Calculated properties

[DFT (PBEsol)] MnBi2O6 (P-31m, no. 162) (remark: not the ground state): magnetization M = 0.29 μB per atom
[PBEsol+SOC] CrCuTe4 (P2/m, no. 10), same cell size and shape as CrAuTe4: magnetization M = 0.48 μB per atom
[optB88-vdW] MnSe2 (P63/mmc), on the lattice of VSe2: magnetization M = 0.68 μB per atom [experiment: MnSe2 (P-3m1): saturation moment per atom 1.3 μB (monolayer, film, approximate, MBE-grown on GaSe-seeded GaAs)]
[r²SCAN+SOC] ε-tetramanganese nitride, under uniaxial strain of +1% in the [001] direction: magnetization M = 2.82 μB per atom [experiment: unstrained Mn4N (Pm-3m): saturation moment per atom 0.2 μB]
[AM05] Mn2CoIn (P4mm, no. 99): magnetization M = 1.40 μB per atom [experiment: Mn2CoIn (F-43m): saturation moment per atom 0.475 μB (polycrystal, 5 K, SQUID)]
[DFT (PBEsol)] TlCoCl3 (P63/mmc), -1.6% biaxial strain in the (10-10) plane: magnetization M = 0.60 μB per atom
[HSE12s] VPb2Cl6 (C2/m, no. 12): magnetization M = 0.33 μB per atom
[mBEEF] ScZrCoZn (P4mm), +1.5% shear strain between [001] and [100]: magnetization M = 0.19 μB per atom
[HSEsol] CoCuPt8 (Cmmm): magnetization M = 0.55 μB per atom
[r²SCAN+SOC] Na3CrMo2O6 (C2/m, no. 12) (remark: not the ground state): magnetization M = 0.25 μB per atom
[HLE17] GaCoF6 (R-3, no. 148): magnetization M = 0.50 μB per atom
[LDA (VWN)] VS2 (R-3m): magnetization M = 0.01 μB per atom
[DFT (r2SCAN)] NiZrF6 (R-3, no. 148): magnetization M = 0.25 μB per atom
[DFT (PBEsol)] TbSc4 (Fmmm): magnetization M = 0.00 μB per atom
[DFT (r2SCAN)] Ni7Ge (Fm-3m, no. 225), under biaxial strain of +3.6% in the (001) plane, other dimensions fixed: magnetization M = 0.50 μB per atom
[hybrid DFT (HSE06)] MoRuIrO6 (P3m1, no. 156), under biaxial strain of +1% in the (0001) plane, other dimensions fixed: magnetization M = 0.21 μB per atom
[DFT (r2SCAN)] MnPtCu2 (I4/mmm, no. 139), +4.5% axial strain along [110] at fixed cross-section: magnetization M = 1.10 μB per atom
[hybrid DFT (HSE06)] Cr3Al (Fm-3m, no. 225), same cell size and shape as Co3Al (remark: doubtful): magnetization M = 0.75 μB per atom
[DFT (r2SCAN)] MnCo2AuN (P4/mmm, no. 123), same cell size and shape as MnCo2CuN: magnetization M = 1.32 μB per atom
[rSCAN] CrPd3 (Pm-3m, no. 221), same cell size and shape as CrRh3: magnetization M = 0.73 μB per atom
[DFT (PBEsol)] VNiC (P-62m, no. 189): magnetization M = 0.05 μB per atom
[DFT (r2SCAN)] FeF4 (Cmmm), +1.5% uniaxial strain along [100] (remark: not the ground state): magnetization M = 0.00 μB per atom
[DFT (PBEsol)] TiNiCo4 (F-43m): magnetization M = 0.88 μB per atom
[r²SCAN+D3(BJ)] Cu2MoBr6 (R-3), -2.4% biaxial strain in the (0001) plane: magnetization M = 0.22 μB per atom
[BEEF-vdW] TiVTa2O8 (Imm2): magnetization M = 0.25 μB per atom
[hybrid DFT (HSE06)] Sr2MnZnO2Te2 (Cm, no. 8): magnetization M = 0.00 μB per atom
[DFT (r2SCAN)] Fe2Co (C2/m): magnetization M = 2.48 μB per atom
[DFT (PBEsol)] V5Pt (Cmmm, no. 65), same cell size and shape as Ta5Pt: magnetization M = 0.04 μB per atom
[DFT (LDA)] CrFeIr2 (I-4m2): magnetization M = 0.00 μB per atom
[PBEsol+U] NaTbO2 (I4_1/amd, no. 141), under biaxial strain of -0.5% in the (001) plane: magnetization M = 1.50 μB per atom
[AM05+SOC] Zr3MnO (Pm-3m): magnetization M = 0.57 μB per atom
[DFT (LDA)] FeRh3Al2 (P4/mmm, no. 123): magnetization M = 0.67 μB per atom